Calculated properties

With HSE06, we obtain for IrSi2 (Fm-3m) a volume of 15 Å³ per atom.
Calculations on Cd3Zn3SeTe5 (P3m1) (at 1 GPa) with r2SCAN0 yield a calculated Eg (direct) of 2.123 eV.
With r2SCAN, we obtain for BaSnN₂ (barium tin nitride) (P4/nmm, no. 129) a density of 6.594 g/cm3, a mean nearest-neighbour (NN) spacing of 2.228 angstrom, an a-axis length of 4.109 angstrom, a cell length c of 8.472 angstrom and an average nearest-neighbor distance at the 5-coordinate Sn site of 2.186 angstrom.
With vdW-DF, we obtain for Fe2PtPd (P4/mmm) a DOS near EF (about ±0.2 eV) of 0.688 states/eV per atom, an avg. Fermi velocity vF of 4.305 10⁵ m/s, a DOS spin polarization near EF of -54.40 % and a largest local spin magnetic moment μ_spin of 2.932 μ_B.
Calculations on Ge₆SiC (R3m, no. 160) (uniaxial [0001] strain of +1%, laterally clamped) with MACE-MPA-0 (machine-learned potential) yield a strain energy of 0.791 meV/atom and an axial stress under uniaxial loading (tensile positive) of 1.242 GPa.
With r2SCAN, we obtain for SrAl₂TiO₆ (strontium aluminum titanium oxide) (R-3, no. 148) an E_f of -3.3 eV atom⁻¹.
Calculations on 10H-zinc monosulfide (P6₃mc, no. 186) (-1.5% equibiaxial strain in (11-20)) with LDA yield a volume of 18 Å³ per atom. Experiment gives unstrained ZnS (10-layer polytype, P63mc) a volume of 19.76 Å³/atom (diffraction).
Calculations on Ta2Mn (I4/mcm) with MS0 yield a volume of 16 Å³ per atom.
With HISS, we obtain for ordered In₂.₅Ga₀.₅S₄ (I-4, no. 82) (2 GPa) a DOS near EF (about ±0.4 eV) of 0.200 states/eV per atom.
With PET-MAD-S 1.6 (machine-learned potential), we obtain for ordered NbAs₀.₅P₀.₅ (Cm, no. 8) an isotropic shear modulus μ (Hill approximation) of 94.62 GPa, an E_VRH of 237.4 GPa, a polycrystalline Poisson's ratio ν (Hill average) of 0.254, an aggregate compressional wave velocity VP of 6.305 km s⁻¹, a S-wave velocity of the polycrystalline material of 3.619 km s⁻¹ and a Debye temperature (elastic) of 467.6 K.
Calculations on La3Sn (I4/mmm) with HSE06 yield a calculated energy gap of 0.0 eV.
Calculations on HfPtSn2S8 (C2/m) with r2SCAN yield a density of 5.269 g/cm3, a mean nearest-neighbour (NN) spacing of 2.468 angstrom, an a-axis length of 12.51 angstrom, a b of 7.389 angstrom, a cell length c of 7.120 angstrom and a lattice angle β of the conventional cell of 123.8 degrees.